Simulation summary

TaSe2H (R3m), sheet, 3 layers by r2SCAN+D3(BJ) (remark: doubtful) => EA 3.79 eV
Pb2 S3 Sn1 (Imm2), (100) surface plane, t_film = 8.3 Å by sX-LDA (remark: doubtful: it includes the strain energy of another functional's geometry) => surface energy 0.36 J/m²
Sb3 Sr1 Zn3 (R-3), neutral Zn-on-Sb antisite, relative to the pure elements, supercell of 28 atoms by r²SCAN (remark: doubtful) => formation energy E_f 1.19 eV
Br2 I2 O3 W2 (P1) by PET-MAD-S 1.6 (machine-learned potential) (remark: doubtful: it includes the strain energy of another functional's geometry) => formation energy referenced to the C2/m phases of W2O3I4 and W2O3Br4 -0.122 meV/atom
La2RuSi (R3m), (11-20) surface, 4.2 Å film by GGA-PBEsol => near-Fermi-level density of states (DOS, window half-width ≈ 0.2 eV) 1.314 states/eV per atom
La1 Sb1 Sn2 (P4/mmm), substitutional As impurity at the Sb site, 1/8 substitution by HISS => near-Fermi-level density of states (DOS, window half-width ≈ 0.4 eV) 0.467 states/eV per atom
Au1 Ba1 Mg1 (P-62m) by GGA-PBEsol => frequency of the lowest Γ-point optical mode (negative values denote imaginary frequencies) 26.95 cm-1
Lu1 P1 Pt1 (P-6m2) by r2SCAN+SOC => average volume per atom 18.1 Å3/atom
Ir2 Mo1 (I41/amd), (001) surface plane, t_film = 11.5 Å by rev-vdW-DF2 => near-Fermi-level density of states (DOS, window half-width ≈ 0.2 eV) 0.904 states/eV per atom
PtPd3Au2 (P4/mmm), neutral Pd-on-Au antisite, 24-atom cell by HSE => near-Fermi-level density of states (DOS, window half-width ≈ 0.4 eV) 0.801 states/eV per atom
Al1 Ni3 Pd3 Pt1 (C2/c) by EAM (force field) => K_0 160 GPa
Co5NiAl2 (Amm2) by WC => magnetic moment per atom 0.80 μB/atom
O4 Ti1 Zr1 (P-421m), (100) surface plane, t_film = 7.1 Å by GW (G0W0@r2SCAN) => calculated band gap 5.16 eV [experiment: bulk O4 Ti1 Zr1 (alloy, Pbcn): band gap 3.65 eV (diffuse reflectance at room temperature)]
C3 Hf4 N3 Zr2 (Pmm2), neutral vacant Zr site (site 2 of 2), 24 atoms/cell by r²SCAN => near-Fermi-level density of states (DOS, window half-width ≈ 0.4 eV) 0.124 states/eV per atom
Ga8N3P3Sb2 (Cm) by HSE => near-Fermi-level density of states (DOS, window half-width ≈ 0.4 eV) 0.067 states/eV per atom
Sn3SSe5 (P31m) by vdW-DF3-opt1 => hole effective mass (harmonic mean over directions) 0.648 mₑ